Task: estimate the DFT-PBE result for monoclinic rubidium strontium tin bromide (Rb2SrSnBr6) (P21/c, monoclinic).
Answer: density ρ 3.619 g/cc, mean nearest-neighbour distance 3.111 Å, length of lattice vector a 11.58 Å, cell parameter along the b axis 8.055 Å, cell parameter along the c axis 8.429 Å and interaxial angle β in the conventional cell 90.41 degrees

Task: estimate the PET-MAD-S 1.6 (machine-learned potential) result for tetragonal silver boride (Ag2B) (P42/mnm, tetragonal).
Answer: bulk modulus K 74 GPa

Task: estimate the DFT-r2SCAN result for monoclinic indium gallium aluminum nitride (In2Ga3Al3N8) (Pm, monoclinic) (-3% biaxial strain in the (001) plane).
Answer: length of lattice vector a 5.437 Å, cell parameter along the b axis 3.140 Å, cell parameter along the c axis 10.77 Å, density ρ 5.705 g/cc, mean nearest-neighbour distance 1.913 Å and distance from aluminum to the closest atom in its first coordination shell 1.858 Å

Task: estimate the DFT-PBEsol result for hexagonal GeO2 (P63/mmc, hexagonal) (remark: doubtful).
Answer: volume per atom 21.5 Å³ per atom
As measured, GeO2 (P42/mnm) has a volume of 9.21 Å³/atom (diffraction).

Task: estimate the DFT-PBEsol result for a 2D sheet of Sb2SeTe2 (+2.25% biaxial strain in its plane) (remark: doubtful).
Answer: electron affinity χ 5.02 eV

Task: estimate the DFT-PBE result for orthorhombic SnGe2SiO8 (Pmmm, orthorhombic) (-1.5% biaxial strain in the (001) plane).
Answer: total (electronic + ionic) dielectric constant 15.9

Task: estimate the DFT-PBEsol result for a 2D sheet of ordered Zr0.5Ti0.5Se2 (-1% biaxial strain in its plane) (remark: doubtful: the k-mesh, or the interpolation on it, may be too coarse).
Answer: workfunction 5.31 eV

Task: estimate the LDA+SOC result for tetragonal ordered AlP0.75As0.25 (P-4m2, tetragonal) (+0.75% biaxial strain in the (001) plane).
Answer: orientationally averaged effective hole mass (harmonic average) 0.301 m0

Task: estimate the PET-OMAD-S (machine-learned potential) result for trigonal Ti3Mo3C2P4 (P-3m1, trigonal).
Answer: shear modulus (VRH average) 119.4 GPa, VRH-averaged elastic modulus E 300.4 GPa, single-crystal elastic constant C11 315.2 GPa, single-crystal elastic constant C12 103.1 GPa, single-crystal elastic constant C13 161.1 GPa and single-crystal elastic constant C33 426.5 GPa

Task: estimate the MACE-MPA-0 (machine-learned potential) result for monoclinic intermetallic Fe4Co2PtNi (C2/m, monoclinic).
Answer: formation energy per atom -0.04 eV per atom

Q: What does DFT-PBEsol give for trigonal intermetallic Pd2CoNi (P3m1, trigonal)?
A: The net magnetization is 0.81 μ_B/atom.

Task: estimate the DFT-PBE result for orthorhombic intermetallic FeCoPdNi (Pmmm, orthorhombic) (+3.6% shear strain between [001] and [100]).
Answer: net magnetization 1.38 μ_B/atom
In experiments on unstrained Fe0.25Co0.25Ni0.25Pd0.25 (alloy, Fm-3m), the saturation moment per atom is 1.458 μB (50 K, isothermal magnetization curve).

Q: What does DFT-PBEsol give for hexagonal vanadium molybdenum nitride (V5MoN6) (P-6m2, hexagonal)?
A: The near-Fermi-level density of states (DOS, window half-width ≈ 0.4 eV) is 0.254 states/eV per atom.

Task: estimate the DFT-r2SCAN result for HfZrW2P4 (Pmm2).
Answer: largest W–ligand distance in the first coordination shell 2.540 Å

Q: What does WC give for MnFeAs (P-62m)?
A: The near-Fermi-level density of states (DOS, window half-width ≈ 0.2 eV) is 0.567 states/eV per atom, the near-EF spin polarization is -65.76 % and the largest on-site spin moment is 2.856 μB.
Experiment gives MnFeAs (Cu2Sb type, P4/nmm) an ordered moment of 3.6 μB (for Mn, M(II) site, mainly Mn).

Task: estimate the DFT-PBE result for hexagonal KSrCO3F (P-6m2, hexagonal) (remark: doubtful).
Answer: orientationally averaged effective hole mass (harmonic average) 1.958 m0

Q: What does SevenNet-0+D3(BJ) (machine-learned potential) give for cubic Cd4SnSiO8 (F-43m, cubic) (remark: without LO-TO splitting)?
A: The top zone-centre optical mode is 749 cm-1.

Q: What does DFT-PBEsol give for rhombohedral intermetallic TiTa (R-3m, rhombohedral)?
A: The volume per atom is 17.5 Å³ per atom.

Task: estimate the DFT-r2SCAN result for MgHg4S5 (I-4).
Answer: effective mass of electrons 0.08 m0

Q: What does DFT (LDA) give for cristobalite-like GeSe2 (I-42d, tetragonal) (-1.6% uniaxial strain along [100])?
A: The effective mass of electrons is 0.52 m0.

Task: estimate the DFT (LDA) result for Cd5STe4 (R3m).
Answer: length of lattice vector a 4.451 Å, cell parameter along the c axis 54.55 Å, density ρ 5.880 g/cc and mean nearest-neighbour distance 2.694 Å

Task: estimate the DFT-PBE result for monoclinic gold indium antimonide (Au3In2Sb) (C2/m, monoclinic) (remark: doubtful: it includes the strain energy of another functional's geometry).
Answer: formation energy per atom 0.00 eV per atom

Q: What does PBEsol+D3(BJ) give for a sheet of Sb2SSeI2 (+1.5% biaxial strain in its plane)?
A: The IP is 5.85 eV.

Task: estimate the DFT-PBE result for orthorhombic vanadium cobalt nickel silicide (VCo2NiSi2) (Pmc21, orthorhombic).
Answer: largest Co–ligand distance in the first coordination shell 2.279 Å

Q: What does PBE0@PBE give for vacancy-ordered double perovskite Cs2TeI6 (-1% uniaxial strain along [111])?
A: The theoretical E_gap is 2.40 eV.
As measured, unstrained Cs2TeI6 (Fm-3m) has a band gap of 1.5 eV (indirect).

Q: What does DFT-PBE give for tetragonal ordered Mg0.5Zn0.5Cl2 (I41/amd, tetragonal)?
A: The effective mass of electrons is 0.30 m0.

Task: estimate the DFT-HSE06 result for CSi11 (P3m1) (remark: doubtful: the step to a band edge, which was taken from another method's bands, may not hold here).
Answer: theoretical E_gap 0.00 eV

Task: estimate the DFT-PBE result for tetragonal lanthanum palladium indium oxide (LaPdInO4) (I4mm, tetragonal).
Answer: formation energy per atom -1.69 eV per atom

Task: estimate the DFT-PBEsol result for C15 Au2Pb.
Answer: polycrystalline Poisson's ratio ν (Hill average) 0.399, isotropic aggregate VP 2.939 km s⁻¹, transverse sound velocity vt of the polycrystalline aggregate 1.203 km s⁻¹ and Debye temperature ΘD from the average sound velocity 146.6 K
Measurements on Au2Pb (Pbcn) find a Debye temperature of 140 K (from the low-temperature heat capacity, on a single crystal).

Q: What does DFT-PBE give for rhombohedral magnesium cadmium zinc oxide (Mg2CdZn2O5) (R3m, rhombohedral) (+1% uniaxial strain along [11-20])?
A: The orientationally averaged effective hole mass (harmonic average) is 0.945 m0, the E(ε) − E(0) is 0.370 meV per atom and the uniaxial stress σ (positive in tension) is 0.974 GPa.

Q: What does DFT-PBE give for orthorhombic manganese nickel nitride (Mn2Ni2N) (Cmmm, orthorhombic)?
A: The volume per atom is 10.7 Å³ per atom.

Q: What does SCAN give for MgSiAs2 (P3m1)?
A: The volume per atom is 23.8 Å³ per atom.